Simulation summary

## Sc5SiSe4S (space group C2/m, monoclinic), ε_biax = -2% in the (001) plane
PBEsol results
average volume per atom: 20 Å^3/atom

## Ge8S3Se4Te (space group P4/mmm)
r2SCAN results
average volume per atom: 22 Å^3/atom

## titanium niobium cobalt germanide (Ti2NbCo4Ge4) (space group Immm, orthorhombic), ε_biax = +1.5% in the (010) plane
r2SCAN results
average volume per atom: 14 Å^3/atom

## Tl2SnF2Cl4 (space group C2/m, monoclinic), ε_biax = +1% in the (001) plane
r²SCAN+rVV10 results
average volume per atom: 24 Å^3/atom

## nickel gallium phosphide (Ni5GaP) (space group P4/mmm, tetragonal)
SevenNet-l3i5 (machine-learned potential) results
average volume per atom: 12 Å^3/atom

## ordered Zr0.5Ti0.5PtSi (space group P-4m2, tetragonal)
HSE06 results
average volume per atom: 18 Å^3/atom

## ordered LiAlSe0.5S1.5 (space group P1, triclinic)
PET-OMAD-S (machine-learned potential) results
average volume per atom: 20 Å^3/atom

## WCu6Ti5 (space group Cmmm)
r²SCAN+D3(BJ) results
average volume per atom: 14 Å^3/atom

## Zr27O49 (space group P3m1), +1.6% biaxial strain in the (11-20) plane
MACE-MPA-0 (machine-learned potential) results
average volume per atom: 12 Å^3/atom

## tin fluoride (SnF4) (space group C2/c, monoclinic), under 2 GPa pressure
r²SCAN+D3(BJ) results
average volume per atom: 11 Å^3/atom
expt.: SnF4 (I4/mmm) at ambient pressure: volume = 13.01 Å³/atom (diffraction)

## scandium carbide (Sc2C) (space group P-3m1, trigonal)
LDA results
average volume per atom: 17 Å^3/atom

## intermetallic Mn3Sn2 (space group Pnma, orthorhombic), ε_biax = -1.5% in the (001) plane
HSE12 results
remark: doubtful
average volume per atom: 21 Å^3/atom

## HfAu2 (space group I4/mmm)
PET-OMat-S (machine-learned potential) results
average volume per atom: 19 Å^3/atom

## intermetallic PdSn3 (space group Cmce, orthorhombic), ε_biax = +1% in the (100) plane
PBEsol results
average volume per atom: 23 Å^3/atom
expt.: unstrained PdSn3 (Cmce): volume = 22.45 Å³/atom (diffraction)

## HgMg2S2Te (space group P3m1, trigonal), uniaxial strain ∥ [0001]: -0.5%
PBEsol results
average volume per atom: 26 Å^3/atom

## intermetallic Nb5Ru (space group P4/mmm, tetragonal)
MACE-MPA-0 (machine-learned potential) results
average volume per atom: 17 Å^3/atom

## lutetium scandium indium nitride (LuSc2InN4) (space group P2/m, monoclinic)
MACE-MPA-0 (machine-learned potential) results
average volume per atom: 12 Å^3/atom

## In2ScPd3 (space group P4/mmm)
PET-OMat-S (machine-learned potential) results
average volume per atom: 18 Å^3/atom

## cadmium sulfide (CdS) (space group P3_121, trigonal)
PET-MAD-S 1.6 (machine-learned potential) results
average volume per atom: 22 Å^3/atom
expt.: CdS (F-43m): volume = 24.81 Å³/atom (diffraction)

## potassium hydride (KH) (space group Fm-3m, cubic)
WC results
average volume per atom: 22 Å^3/atom
expt.: volume = 23.15 Å³/atom (diffraction)

## Pt6GeSi2 (space group Fmmm, orthorhombic)
r2SCAN results
average volume per atom: 16 Å^3/atom

## C4H5BrN2O (space group P-1), at 3 GPa
r²SCAN+rVV10 results
average volume per atom: 9 Å^3/atom
expt.: C4H5BrN2O (P-1) at ambient pressure: volume = 11.53 Å³/atom (293 K, diffraction)

## intermetallic PuRh3 (space group Pm-3m, cubic), ε_biax = +1% in the (110) plane
MS-B86bl results
average volume per atom: 15 Å^3/atom
expt.: unstrained PuRh3 (Pm-3m): volume = 16.11 Å³/atom (diffraction)

## zinc arsenide (Zn3As2) (space group P-3m1, trigonal)
PBEsol results
average volume per atom: 18 Å^3/atom
expt.: Zn3As2 (Pn-3m): volume = 19.61 Å³/atom (diffraction)

## ordered Rb1.5KLi0.5As (space group R-3m, rhombohedral)
r2SCAN results
average volume per atom: 34 Å^3/atom

## intermetallic Pt7Co (space group Fm-3m, cubic)
r2SCAN results
average volume per atom: 15 Å^3/atom

## KYHfTiO6 (space group F-43m, cubic)
PBEsol results
average volume per atom: 12 Å^3/atom

## TiSi2O6 (space group C2, monoclinic)
MACE-MPA-0 (machine-learned potential) results
average volume per atom: 15 Å^3/atom

## ordered Tl2Cd0.5Hg0.5SiSe4 (space group P-42m, tetragonal)
SCAN results
average volume per atom: 27 Å^3/atom

## Sc2CI2 (space group P-3m1, trigonal), ε_biax = -1.5% in the (0001) plane
PET-OMat-S+D3(BJ) (machine-learned potential) results
average volume per atom: 22 Å^3/atom

## Ti2WAl2 (space group C2/m), at 10 GPa
BEEF-vdW results
average volume per atom: 15 Å^3/atom

## BeCu2GeS4 (space group Ama2, orthorhombic)
LDA results
average volume per atom: 17 Å^3/atom